Computed values

Compound & Space group & Method & Result & experimental value \\
\hline
CaCuF₃ & P2/m, no. 10 & PET-MAD-S 1.6 (machine-learned potential) & formation energy per atom -2.88 eV atom⁻¹ & - \\
KScZr₂O₆ & Pmm2, no. 25 & MACE-MPA-0 (machine-learned potential) & bulk modulus 99 GPa & - \\
Pb₄Sn₂P₂O₁₃ & Imm2, no. 44 & HSE & theoretical band-gap energy 1.94 eV & - \\
beta-tin germanium & - & GGA-PBEsol & volume per atom 18.3 Å3/atom & Ge (Fd-3m): volume = 22.64 Å³/atom (298 K, diffraction) \\